First-principles data

When Cu5Pt6Sb (space group Immm) is calculated with PET-OMat-S (machine-learned potential), the cell volume per atom is 15 Å³/atom. We ran DFT (PBEsol) on the In4Au3Sb2(010) surface (space group Immm) (7.0 Å thick) (remark: doubtful: the cell's symmetry or starting geometry may have kept it from a lower structure) and found that its workfunction is 4.3 eV. When the (010) surface of Pt3Cu7 (space group C2/m) (7.5 Å film) is calculated with optPBE-vdW, the N(E) within ~0.2 eV of E_F is 0.439 states/eV per atom. We ran DFT (PBEsol) on Pb_Ga in Ga2TiHf2 (space group P4/mbm) (1-in-12 replacement) and found that its N(E) within ~0.4 eV of E_F is 0.988 states/eV per atom. We ran r2SCAN-L on TiRu3Al2 (space group Cmmm) (remark: doubtful: it includes the strain energy of another functional's geometry) and found that its enthalpy of formation is -0.7 eV per atom. We ran SevenNet-0 (machine-learned potential) on a neutral In vacancy (6-fold site) in CuIn4MnSe8 (space group R3m) (28-atom cell, from the pure elements) and found that its formation enthalpy is 2.5 eV. When Cu4LiNi7 (space group Pmm2) is calculated with MACE-MPA-0 (machine-learned potential), the enthalpy of formation is 0.0 eV per atom. As measured, undoped VYO4 (zircon, I41/amd) has a band gap of 3.8 eV (single crystal, optical absorption and reflectance). When Ge_V in scheelite-type VYO4 (12.5% Ge-doped) is calculated with hybrid DFT (HSE06), the calculated widest band gap in the vicinity of the Fermi level is 3.912 eV, the calculated energy of the lowest unoccupied state relative to the highest occupied state is 0.000 eV, the net spin magnetic moment per cell is 1 μB and the largest local magnetic moment (spin contribution) is 0.145 μB. We ran DFT (r2SCAN) on Ti6AlSnC2 (space group Fm-3m) and found that its calculated band gap is 0.0 eV. When Ir2Fe (space group C2/m) is calculated with MACE-MPA-0 (machine-learned potential) (remark: not the ground state), the modulus of rigidity (Hill average) is 140.1 GPa, the aggregate Young's modulus Y (VRH) is 355.1 GPa, the Poisson's ratio (Hill) is 0.268, the longitudinal wave velocity of the polycrystalline aggregate is 4.969 km/s, the polycrystalline transverse sound velocity is 2.800 km/s and the Θ_D (elastic) is 388.1 K. When LaAlWO6 (space group P312) is calculated with TM, the calculated widest band gap in the vicinity of the Fermi level is 3.103 eV and the calculated energy of the lowest unoccupied state relative to the highest occupied state is 3.103 eV. When the Ag2Mg4Sr(001) surface (space group P42/mnm) (6.8 Å thick) is calculated with hybrid DFT (HSE06) (remark: doubtful), the N(E) within ~0.2 eV of E_F is 0.371 states/eV per atom. When the (010) surface of Sc3Ru2Co (space group Cmmm) (6.6 Å film) is calculated with hybrid DFT (HSE06), the N(E) within ~0.2 eV of E_F is 0.654 states/eV per atom. We ran DFT (r2SCAN) on the (010) surface of TaNbO5 (space group P21/m) (9.6 Å film) and found that its electron affinity (EA) is 4.0 eV. When the SnBe2SiP4(100) surface (space group I-4) (13.1 Å thick) is calculated with SCAN+rVV10, the electron affinity (EA) is 5.1 eV. We ran hybrid DFT (HSE06) on neutral Ir_i in Al4Pt3IrSr2 (space group P-4m2) (30-atom host supercell, chemical potentials taken from the elemental phases) (remark: doubtful: it includes the strain energy of another functional's geometry) and found that its formation enthalpy is 1.7 eV.